DFT results

Crystal, Space group, Case, Functional, Remark, Result, measured
Mg2Co3Cu3C2, #115, -, MACE-MPA-0 (machine-learned potential), -, incompressibility 160 GPa, -
ordered W0.5Mo0.5Se2, #59, -1% uniaxial strain along [010], HSE06+D3(BJ)-ATM, -, theoretical smallest direct gap 1.584 eV, "unstrained W0.5Mo0.5Se2 (alloy, P63/mmc): smallest direct gap 1.56 eV (optical absorption at room temperature)"
Cd2Mn3O8, #12, -, DFT (PBEsol), -, E_form -1.61 eV atom⁻¹, -
yttrium chromite, #167, -, r2SCAN meta-GGA, -, largest local magnetic moment (spin contribution) 2.758 μB, "YCrO3 (Pnma): ordered moment 2.45 μB (for Cr, at 12 K, by neutron diffraction, on a powder)"
AgVTiO4, Cmcm, -, PBE+U, -, magnetic moment 0.00 μB per atom, -
Zr2SSe3, P3m1, -, PET-OMAD-S (machine-learned potential), doubtful: it includes the strain energy of another functional's geometry, E_form -1.28 eV atom⁻¹, -
Rb2NiTe2, #71, +4.5% shear strain between [100] and [010], DFT-LDA, without LO-TO splitting, highest Γ-point phonon frequency 259 cm^-1, -
zirconium trisulfide, #11, +2% biaxial strain in the (001) plane, rVV10, -, cell volume per atom 22.0 Å³/atom, -